Computed values

| Crystal | Space group | System | experiment | Theory | Remark | Highest Γ-point phonon frequency [1/cm] |
|---|---|---|---|---|---|---|
| L10 NiFe | P4/mmm | +1% biaxial strain in the (001) plane, other dimensions held | - | CHGNet 0.3.0 (machine-learned potential) | without LO-TO splitting | 176 |
| RbY2CuS4 | Cmcm, No. 63 | - | - | PET-MAD-S 1.6 (machine-learned potential) | without LO-TO splitting | 329 |
| ScN | P63mc, No. 186 | keeping the InN lattice | ScN (Fm-3m): highest zone-centre phonon = 340.7 cm⁻¹ (film, spectroscopic ellipsometry) | DFT-PBEsol | without LO-TO splitting | 520 |
| LuSi2TaO8 | I-4m2, No. 119 | - | - | DFT-PBEsol | without LO-TO splitting | 1048 |
| hexagonal Na3Sb | P63/mmc, No. 194 | uniaxially strained by +3% along [1-100], zero transverse strain | - | PET-OMat-S (machine-learned potential) | without LO-TO splitting | 189 |
| In3PAs2 | Imm2, No. 44 | - | - | DFT-PBEsol | without LO-TO splitting | 305 |
| ordered Hg0.25Cd0.75S0.5Se0.5 | P3m1, No. 156 | +3% biaxial strain in (0001), no Poisson relaxation | - | SevenNet-l3i5+D3(BJ) (machine-learned potential) | without LO-TO splitting | 256 |
| GeSi3 | R3m | -2% biaxial strain in the (0001) plane | Si0.75Ge0.25 (diamond-type random alloy, Fd-3m): highest zone-centre phonon = 502 cm⁻¹ (film, 300 K, Raman scattering) | GFN1-xTB (tight binding) | without LO-TO splitting | 471 |
| HfZr2SiO8 | C2/m | -3% uniaxial strain along [100], other dimensions held | - | DFT-PBEsol | without LO-TO splitting | 839 |
| zinc-blende ZnS | F-43m, No. 216 | under uniaxial strain of +0.8% in the [001] direction | unstrained ZnS (F-43m): highest zone-centre phonon = 277 cm⁻¹ (Raman scattering at room temperature) | PET-OMAD-S (machine-learned potential) | without LO-TO splitting | 278 |
| InAl2As2Bi | P3m1, No. 156 | - | - | DFT (LDA) | without LO-TO splitting | 337 |
| ordered Zr0.5Ti0.5O2 | I-4m2, No. 119 | +4.5% biaxial strain in (001), no Poisson relaxation | unstrained Zr0.5Ti0.5O2 (alloy, Pbcn): highest zone-centre phonon = 799 cm⁻¹ (Raman spectroscopy) | DFT-PBE | without LO-TO splitting | 524 |